Hf2 Mo1 (space group Cmcm), +2% uniaxial strain along [010], other dimensions held / WC / calculated E$_g$ 0.00 eV
tetragonal InTe (space group I4/mcm) / N12 / volume 31.3 Å³ per atom; vs experimental value: InTe (Fm-3m): volume 29.22 Å³/atom (diffraction)
Mg2 Ti1 (space group P6/mmm) / LDA / volume 18.9 Å³ per atom
Ga5 In1 Rh4 Ru2 (space group I4/mmm) / HISS / D(E) averaged from about 0.4 eV below to about 0.4 eV above E$_F$ 0.164 states/eV per atom / mixing energy relative to RuRh$_2$Ga$_3$ and RuRh$_2$In$_3$ in the P4/mmm structure 23.60 meV per atom